## stishovite (SiO2) (space group P42/mnm)
PBEsol results
V/N: 7.9 A^3/atom
lab value: volume = 7.75 Å³/atom (diffraction)

## Ag1 Li1 Mg2 (space group Fm-3m), -0.75% axial strain in the [111] direction
MACE-MPA-0 (machine-learned potential) results
elastic strain energy: 0.294 meV atom⁻¹
axial stress under uniaxial loading (tensile positive): -0.682 GPa

## CsCl-type LaMg
AM05 results
DOS within ~0.2 eV of EF: 0.963 states/eV per atom
average band velocity magnitude at EF: 3.772 10⁵ m/s

## As2 Ga3 P1 (space group Cc), +2.25% (010) biaxial strain
GLLB-SC results
directionally averaged hole effective mass (harmonic mean): 0.140 m₀

## Co2 Fe1 Mn1 (space group P4mm), -1% axial strain in the [100] direction
WC results
remark: doubtful
net spin moment: 0.74 Bohr magnetons per atom

## CaCdHg6S8 (space group P-42m), at 8 GPa
GLLB-SC results
directionally averaged hole effective mass (harmonic mean): 0.307 m₀

## Mn3AgN (space group P-4m2), -2% biaxial strain in the (001) plane
PET-OMat-S (machine-learned potential) results
remark: doubtful
elastic strain energy: 5.451 meV atom⁻¹
average in-plane stress (σxx + σyy)/2 (tensile > 0): -3.314 GPa

## NiAs-type BeTe (space group P63/mmc)
WC results
V/N: 18.9 A^3/atom